Computed values

optB88-vdW run on AlBaO6Ti2 (Cm, monoclinic), +2% strain applied along the [001] axis finished: magnetic moment = 0.10 μB per atom
optPBE-vdW run on FeNi2 (P2/m, monoclinic), +3.6% shear, axes [010] and [001] finished: magnetic moment = 1.27 μB per atom [experiment: unstrained FeNi2 (alloy, Fm-3m): saturation moment per atom = 1.444 μB (2 K, SQUID)]